Simulation summary

La3RhO6 (R-3, No. 148) by G0W0 with the Bethe-Salpeter equation (from r2SCAN) => theoretical optical bandgap at the G0W0/BSE level 1.75 eV, G0W0-BSE energy of the first direct exciton 1.79 eV, theoretical exciton binding energy included in the optical gap 1.39 eV
SrMg2N2 (P-3m1, No. 164) by G0W0 with the Wannier-Mott model (from r2SCAN) (remark: with the binding by the Wannier-Mott model) => theoretical optical bandgap at the G0W0/BSE level 3.33 eV, G0W0-BSE energy of the first direct exciton 3.33 eV
NaAlP2S6 (Fdd2, No. 43) by G0W0 with the Bethe-Salpeter equation (from r2SCAN) => theoretical optical bandgap at the G0W0/BSE level 3.80 eV, G0W0-BSE energy of the first direct exciton 3.86 eV, theoretical exciton binding energy included in the optical gap 0.72 eV
Mg2Ge3O8 (C2/m, No. 12) by G0W0 with the Bethe-Salpeter equation (from r2SCAN) (remark: estimated for the indirect exciton, with the direct one at 6.16 eV) => theoretical optical bandgap at the G0W0/BSE level 5.87 eV
N-melilite (Y2Si3O3N4) by G0W0 with the Bethe-Salpeter equation (from r2SCAN) (remark: estimated for the indirect exciton, with the direct one at 4.95 eV) => theoretical optical bandgap at the G0W0/BSE level 4.24 eV
CaFe2O4-type SrIn2O4 by G0W0 with the Bethe-Salpeter equation (from r2SCAN) => theoretical optical bandgap at the G0W0/BSE level 3.64 eV, G0W0-BSE energy of the first direct exciton 3.69 eV, theoretical exciton binding energy included in the optical gap 0.22 eV; vs measured: band gap 3.67 eV (orthorhombic, powder, diffuse reflectance)
In2SnO5 (Cmcm, No. 63) by G0W0 with the Bethe-Salpeter equation (from r2SCAN) (remark: estimated for the indirect exciton, with the direct one at 3.31 eV) => theoretical optical bandgap at the G0W0/BSE level 3.18 eV
CdCN2 (R-3m, No. 166) by G0W0 with the Bethe-Salpeter equation (from r2SCAN) => theoretical optical bandgap at the G0W0/BSE level 3.77 eV, G0W0-BSE energy of the first direct exciton 3.79 eV, theoretical exciton binding energy included in the optical gap 0.37 eV
Zn8SbO5(BO3)2(OH)3 (C2, No. 5) by G0W0 with the Bethe-Salpeter equation (from r2SCAN) => theoretical optical bandgap at the G0W0/BSE level 0.77 eV, G0W0-BSE energy of the first direct exciton 0.77 eV, theoretical exciton binding energy included in the optical gap 1.66 eV
GeSi2O6 (C2/c) by G0W0 with the Bethe-Salpeter equation (from r2SCAN) (remark: estimated for the indirect exciton, with the direct one at 7.47 eV) => theoretical optical bandgap at the G0W0/BSE level 7.23 eV
La2Zr2O7 pyrochlore by G0W0 with the Bethe-Salpeter equation (from r2SCAN) => theoretical optical bandgap at the G0W0/BSE level 5.52 eV, G0W0-BSE energy of the first direct exciton 5.55 eV, theoretical exciton binding energy included in the optical gap 0.50 eV
chalcopyrite AgAlTe2 by G0W0 with the Wannier-Mott model (from r2SCAN) (remark: with the binding by the Wannier-Mott model) => theoretical optical bandgap at the G0W0/BSE level 2.28 eV, G0W0-BSE energy of the first direct exciton 2.28 eV; vs measured: band gap 2.27 eV (chalcopyrite, 300 K)
rock-salt CaO (Fm-3m) by G0W0 with the Bethe-Salpeter equation (from r2SCAN) (remark: estimated for the indirect exciton, with the direct one at 6.37 eV) => theoretical optical bandgap at the G0W0/BSE level 5.92 eV; vs measured: band gap 7.0 eV
SrIn2P2 (P63/mmc) by G0W0 with the Wannier-Mott model (from r2SCAN) (remark: with the binding by the Wannier-Mott model) => theoretical optical bandgap at the G0W0/BSE level 1.11 eV, G0W0-BSE energy of the first direct exciton 1.11 eV
rock salt MgSe by G0W0 with the Wannier-Mott model (from r2SCAN) (remark: estimated for the indirect exciton, with the direct one at 4.25 eV, and with the binding by the Wannier-Mott model) => theoretical optical bandgap at the G0W0/BSE level 3.49 eV; vs measured: MgSe (zinc blende, F-43m): band gap 4.05 eV (300 K)
Ho3ScO6 (R-3, No. 148) by G0W0 with the Bethe-Salpeter equation (from r2SCAN) (remark: 4f levels left out) => theoretical optical bandgap at the G0W0/BSE level 6.16 eV, G0W0-BSE energy of the first direct exciton 6.16 eV, theoretical exciton binding energy included in the optical gap 0.55 eV
cristobalite-type BPO4 by G0W0 with the Bethe-Salpeter equation (from r2SCAN) (remark: estimated for the indirect exciton, with the direct one at 10.22 eV) => theoretical optical bandgap at the G0W0/BSE level 9.95 eV
inverse spinel Zn2SnO4 (Imma) by G0W0 with the Bethe-Salpeter equation (from r2SCAN) => theoretical optical bandgap at the G0W0/BSE level 3.03 eV, G0W0-BSE energy of the first direct exciton 3.06 eV, theoretical exciton binding energy included in the optical gap 0.20 eV